Calculated properties

Crystal  Symmetry  Theory  Result  experiment
YCr(PO4)2  P-3m1  HSE06 hybrid DFT  calculated E_g^dir 5.19 eV  -
MnGaICl₄  C2/m  HSE06 hybrid DFT  calculated E_g^dir 3.86 eV; calculated energy gap including spin-orbit interaction 3.61 eV  -
CdBeSe2  Pmc21  GW (G0W0@r2SCAN)  calculated E_g^dir 2.89 eV; Z factor at the valence band edge 0.79; quasiparticle renormalization factor Z at the CBM 0.81; calculated energy gap including spin-orbit interaction 2.84 eV; calculated smallest direct gap including spin–orbit coupling (SOC) 2.84 eV  -
Tl3Al13S21  Cm  HSE06 hybrid DFT  calculated E_g^dir 4.11 eV; calculated energy gap including spin-orbit interaction 3.86 eV; calculated smallest direct gap including spin–orbit coupling (SOC) 3.88 eV  -
SrMgAsI  R3̄m  HSE06 hybrid DFT  calculated E_g^dir 2.97 eV; calculated energy gap including spin-orbit interaction 2.29 eV; calculated smallest direct gap including spin–orbit coupling (SOC) 2.85 eV  -
stannite-type Cu₂FeSnSe₄  -  HSE06 hybrid DFT  calculated E_g^dir 1.03 eV; calculated energy gap including spin-orbit interaction 1.02 eV  Cu2FeSnSe4 (stannite, I-42m): optical gap = 1.05 eV (approximate, film grown at 350 C, UV-visible spectrophotometry), optical gap = 1.18 eV (approximate, film grown at 400 C, UV-visible spectrophotometry)
Mg2RuH6  Fm-3m  GW (G0W0@r2SCAN)  calculated E_g^dir 4.75 eV; Z factor at the valence band edge 0.76; quasiparticle renormalization factor Z at the CBM 0.80; calculated energy gap including spin-orbit interaction 4.69 eV; calculated smallest direct gap including spin–orbit coupling (SOC) 4.69 eV  -
Rb2CuCl4  P4/mmm  HSE06 hybrid DFT  calculated E_g^dir 3.00 eV  -
YCu₃(OH)₆Cl₃  P3̄m1  HSE06 hybrid DFT  calculated E_g^dir 4.00 eV  -
TiP₂S₆  R3  HSE06 hybrid DFT  calculated E_g^dir 2.21 eV; calculated energy gap including spin-orbit interaction 2.13 eV  -
Pb₂(OH)₂BrCl  Cm  HSE06 hybrid DFT  calculated E_g^dir 3.59 eV; calculated energy gap including spin-orbit interaction 3.22 eV; calculated smallest direct gap including spin–orbit coupling (SOC) 3.23 eV  -
Co₃PaO₆  P1̄  HSE06 hybrid DFT  calculated E_g^dir 2.52 eV; calculated energy gap including spin-orbit interaction 2.33 eV  -
CsAuI₄O₁₂  P1̄  HSE06 hybrid DFT  calculated E_g^dir 3.48 eV; calculated energy gap including spin-orbit interaction 3.47 eV; calculated smallest direct gap including spin–orbit coupling (SOC) 3.52 eV  CsAuI4O12 (C2): band gap = 2.6 eV
CsLi₂TlBr₆  P1  HSE06 hybrid DFT  calculated E_g^dir 2.46 eV; calculated energy gap including spin-orbit interaction 2.37 eV; calculated smallest direct gap including spin–orbit coupling (SOC) 2.37 eV  -
C₁₀H₂₀N₄O₃  P1̄  HSE06 hybrid DFT  calculated E_g^dir 5.55 eV; calculated energy gap including spin-orbit interaction 5.47 eV  -
Rb2ZnPu3O12  P-1  r2SCAN+U  calculated E_g^dir 1.32 eV; calculated energy gap including spin-orbit interaction 1.07 eV  -
Cs₂KSn₂Br₇  I4/mmm  HSE06 hybrid DFT  calculated E_g^dir 1.36 eV; calculated energy gap including spin-orbit interaction 1.14 eV; calculated smallest direct gap including spin–orbit coupling (SOC) 1.14 eV  -
CsRb₂ZrCl₈  P2/m  HSE06 hybrid DFT  calculated E_g^dir 1.81 eV  -
Na₂Ag₂CdBr₆  C2/m  HSE06 hybrid DFT  calculated E_g^dir 3.43 eV; calculated energy gap including spin-orbit interaction 3.17 eV  -
ordered Hf₀.₅Zr₀.₅IrAs  Pm  HSE06 hybrid DFT  calculated E_g^dir 0.61 eV; calculated energy gap including spin-orbit interaction 0.43 eV; calculated smallest direct gap including spin–orbit coupling (SOC) 0.43 eV  -
SbAsP₂  Cm  HSE06 hybrid DFT  calculated E_g^dir 0.49 eV; calculated energy gap including spin-orbit interaction 0.41 eV; calculated smallest direct gap including spin–orbit coupling (SOC) 0.48 eV  -
C₁₄H₁₄N₄O₆  P1̄  HSE06 hybrid DFT  calculated E_g^dir 3.25 eV; calculated energy gap including spin-orbit interaction 3.21 eV  -
InSe  C2/m  HSE06 hybrid DFT  calculated E_g^dir 1.94 eV; calculated energy gap including spin-orbit interaction 1.87 eV  InSe (rhombohedral, R3m): smallest direct gap = 1.35 eV; InSe (γ, R3m): band gap = 1.25 eV (single crystal, 298 K, PL peak energy, exfoliated multilayer flake about 20 nm thick, photoluminescence)
Zn2OS  I-42d  GW (G0W0@r2SCAN)  calculated E_g^dir 2.85 eV; Z factor at the valence band edge 0.77; quasiparticle renormalization factor Z at the CBM 0.82; calculated energy gap including spin-orbit interaction 2.85 eV; calculated smallest direct gap including spin–orbit coupling (SOC) 2.85 eV  ZnO0.5S0.5 (alloy): band gap = 2.6 eV (films by pulsed laser deposition and ALD)
KLaSi(CN₂)₄  P2₁2₁2  HSE06 hybrid DFT  calculated E_g^dir 5.29 eV; calculated energy gap including spin-orbit interaction 5.22 eV  -
C₂₀H₂₂Cl₂N₂O₆PdS₂  P1̄  r2SCAN+rVV10  calculated E_g^dir 1.39 eV  -
CsThTe₂Br  P2₁/m  HSE06 hybrid DFT  calculated E_g^dir 2.38 eV; calculated energy gap including spin-orbit interaction 2.08 eV; calculated smallest direct gap including spin–orbit coupling (SOC) 2.10 eV  -
ZrS₃  P2₁/m  HSE06 hybrid DFT  calculated E_g^dir 2.06 eV; calculated energy gap including spin-orbit interaction 1.97 eV  smallest direct gap = 2.57 eV (ZrSe3 type, single crystal, E perpendicular to b, optical absorption), optical gap = 2.17 eV (monoclinic, single crystal, optical transmission)
La₃CdAlS₇  P6₃  HSE06 hybrid DFT  calculated E_g^dir 3.43 eV; calculated energy gap including spin-orbit interaction 3.33 eV  -
FeInGaO₄  Imma  HSE06 hybrid DFT  calculated E_g^dir 1.24 eV  -
Rb₂Ga₂Se₃  C2/m  HSE06 hybrid DFT  calculated E_g^dir 2.01 eV; calculated energy gap including spin-orbit interaction 1.99 eV  -
LaBr₂F  R3m  HSE06 hybrid DFT  calculated E_g^dir 5.10 eV; calculated energy gap including spin-orbit interaction 4.78 eV; calculated smallest direct gap including spin–orbit coupling (SOC) 4.98 eV  -